* B2 RuTa (space group Pm3̄m): optB86b-vdW calculated band gap 0.0 eV
* C40 chromium disilicide, +1.2% [0001] uniaxial strain: PET-OMat-S+D3(BJ) (machine-learned potential) (remark: without LO-TO splitting) highest zone-center phonon frequency 480 cm-1; vs experiment: unstrained CrSi2 (P6422): highest zone-centre phonon = 456 cm⁻¹ (single crystal, 295 K, circularly polarised Raman)
* AlGa₅N₆ (space group P3m1): DFT (r2SCAN) volume 11 Å³/atom
* Li₃SbO₃ (space group I4̄3m): DFT (PBEsol) formation energy -1.8 eV/atom
* ordered Ge₀.₂₅Si₀.₇₅O₂ (space group C2), -1.5% strain along the [010] axis, no transverse cell relaxation: optB88-vdW mean electron effective mass 0.57 m_e
* Cd3STe2 (space group I-4m2), +1% biaxial strain in the (100) plane: DFT (r2SCAN) energy relative to the unstrained cell 1.185 meV/atom, mean in-plane stress, positive in tension 0.720 GPa
* ordered Ge₀.₁₂₅Si₀.₈₇₅C (space group P3m1), +1% [0001] uniaxial strain: PBE0@PBE calculated band gap 3.5 eV
* B2 RhY, under an applied pressure of 4 GPa: revPBE (remark: doubtful) density of states within about 0.2 eV of the Fermi level 0.526 states/eV per atom, mean Fermi velocity 4.921 10⁵ m/s
* LiTlSnSb2 (space group P-4m2): DFT (PBE) density 5.352 g/cm³, mean distance to the nearest neighbour 2.996 Å, lattice constant a 4.668 Å, lattice constant c 8.168 Å, mean distance from the Sb site to its 4 nearest neighbours 2.921 Å
* Al₄Cu₂Ni₃Ir (space group P3m1): AM05 density of states within about 0.2 eV of the Fermi level 0.511 states/eV per atom
* Sr2TiRuO6 (space group P4/mmm), +2.4% biaxial strain in the (100) plane: DFT (PBEsol) (remark: doubtful) volume 12 Å³/atom
* Hg₃Na (space group Pm3̄m), cell parameters taken from NaPb₃: DFT (PBEsol) density of states within about 0.2 eV of the Fermi level 0.342 states/eV per atom, shear modulus (Hill average) 3.30 GPa, Young's modulus (Hill average) 8.53 GPa, elastic constant C11 12.18 GPa, elastic constant C12 4.11 GPa, elastic constant C44 2.89 GPa
* GaCaSiH (space group P3m1): hybrid DFT (HSE06) calculated smallest direct gap 1.874 eV
* Mg2ZnO3 (space group P-3m1), +3% biaxial strain in the (0001) plane: revTPSS (remark: doubtful) hole mass (harmonic mean over directions) 1.587 m_e
* Co₃HgMg₂O₆ (space group P3m1): CHGNet 0.3.0 (machine-learned potential) lowest optical phonon at the zone centre (negative if imaginary) -58.13 cm⁻¹
* CoCu (space group R-3m), +1.5% uniaxial strain along [11-20], other dimensions held: DFT (LDA) density of states within about 0.2 eV of the Fermi level 1.079 states/eV per atom, mean Fermi velocity 3.226 10⁵ m/s, spin polarisation near the Fermi level -66.10 %, largest spin moment on one atom 1.559 μB
* InTlHg₄Sr₂ (space group R3̄m), -3.6% [0001] uniaxial strain: DFT (PBE) density of states within about 0.2 eV of the Fermi level 0.450 states/eV per atom, energy relative to the unstrained cell 3.930 meV/atom, uniaxial stress, positive in tension -1.475 GPa
* Ti₂WHfSi₄ (space group Pm), (010) in-plane biaxial strain of +3%, no out-of-plane cell relaxation: DFT (PBE) calculated band gap 0.0 eV
* TiWAgCu2 (space group I4mm): DFT (r2SCAN) lattice constant a 2.730 Å, lattice constant c 19.42 Å, density 10.71 g/cm³, mean distance to the nearest neighbour 2.687 Å
* ordered HgS₀.₆Te₀.₄ (space group I4̄m2): Stillinger-Weber (force field) volume 28 Å³/atom
* 2H-Si₀.₅Ge₀.₅: PW91 volume 22 Å³/atom
* ordered In₀.₅Ga₀.₅Sb (space group Pmmn): DFT (PBE) (remark: doubtful: it includes the strain energy of another functional's geometry) formation energy 0.1 eV/atom
* PdSeS (space group P21/c), +0.5% uniaxial strain along [001]: rVV10 lowest optical phonon at the zone centre (negative if imaginary) 28.77 cm⁻¹
* NbSc₂PbO₆ (space group R32): DFT (PBEsol) formation energy -2.5 eV/atom
* GaBiSe₂Te, two-dimensional structure, cell parameters taken from BiSbSe₂Te: revPBE work function 5.4 eV
* IrCo (space group P3̄m1): MACE-MPA-0 (machine-learned potential) volume 13 Å³/atom
* VWO₄ (space group Cmmm), -2% isotropic strain within the (001) plane: r2SCAN+rVV10 calculated band gap 0.0 eV
* Co₂IrSi₆ (space group Immm): DFT (r2SCAN) density of states within about 0.2 eV of the Fermi level 0.310 states/eV per atom
* Hf₃Si₃N₈ (space group R3): DFT (PBEsol) (remark: doubtful) mean electron effective mass 1.01 m_e
* TaSi5C6 (space group P3m1): RPBE density of states within about 0.4 eV of the Fermi level 0.179 states/eV per atom
* FeGe₂ (iron digermanide) (space group Fmmm), -2% isotropic strain within the (001) plane: DFT (PBEsol) (remark: doubtful) energy relative to the unstrained cell 11.93 meV/atom
* ordered Mg₀.₅Cd₀.₅Br₂, two-dimensional structure: DFT (PBEsol) calculated smallest direct gap 3.491 eV